{"compound": "Zr2TiS6", "space_group": "P-3m1", "system": "neutral Zr-on-Ti antisite, 36-atom cell, from the pure elements", "method": "SevenNet-0+D3(BJ) (machine-learned potential)", "energy of formation [eV]": -0.73}
{"compound": "Co4Pd3", "space_group": "P3m1", "method": "DFT (PBEsol)", "DOS near EF (about ±0.4 eV) [states/eV per atom]": 1.033, "spin polarization near EF [%]": -64.22, "maximum spin magnetic moment on a single atom [Bohr magnetons]": 1.975}
{"compound": "HfSe5", "space_group": "Cmcm", "system": "neutral selenium vacancy defect (VSe) (6-fold site), supercell of 36 atoms", "method": "B3LYP", "calculated width of the largest electronic gap close to EF [eV]": 1.399, "calculated occupied-unoccupied gap [eV]": 1.399}
{"compound": "BaAg", "system": "(010) thin film, approximately 10 Å thick, with Cu on the outermost Ag sites", "method": "DFT (PBEsol)", "mean nearest-neighbour distance [Å]": 2.929, "thickness d from the bottommost to the topmost atom [Å]": 7.319, "minimum distance d_min from a substitution site to any atom in the rest of the slab [Å]": 2.579}
{"compound": "Tl2ZrF6", "space_group": "P-3m1", "system": "(10-10) surface plane, thickness t = 10.5 Å", "method": "hybrid DFT (HSE06)", "mean nearest-neighbour distance [Å]": 2.171, "film thickness t from the outermost nuclear positions [Å]": 8.792, "minimum atomic pair distance r_min [Å]": 1.972}
{"compound": "Cu3InSe4", "space_group": "I-42m", "system": "(100) surface plane, thickness t = 8.4 Å", "method": "DFT (PBEsol)", "surface energy [J/m^2]": 0.72}
{"compound": "Sr3InAlSi2", "space_group": "Imm2", "system": "(010) surface plane, thickness t = 9.5 Å", "method": "PET-OMAD-S (machine-learned potential)", "surface energy [J/m^2]": 0.68}
{"compound": "MgYHgTl", "space_group": "F-43m", "method": "DFT (PBEsol)", "softest optical mode frequency at q = 0 (negative if unstable) [cm-1]": 71.95}
{"compound": "Fe3Ge", "space_group": "Fm-3m", "method": "DFT (r2SCAN)", "total magnetic moment per atom [μB per atom]": 1.79, "expt.": "saturation moment per atom 1.323 μB (saturation magnetisation)"}
{"compound": "MgPt2Al", "space_group": "P4/mmm", "system": "(110) surface plane, thickness t = 6.1 Å", "method": "r2SCAN+SOC", "DOS near EF (about ±0.2 eV) [states/eV per atom]": 0.436}
{"compound": "2H-barium nickel trioxide", "space_group": "P63/mmc", "method": "DFT (r2SCAN)", "unit cell dimension a [Å]": 5.650, "unit cell dimension c [Å]": 4.779, "expt.": "a = 5.629, c = 4.811 Å (hexagonal)"}
{"compound": "Cd3SnSe4", "space_group": "I-42m", "system": "(100) surface, 6.2 Å film", "method": "AM05", "EA [eV]": 4.67}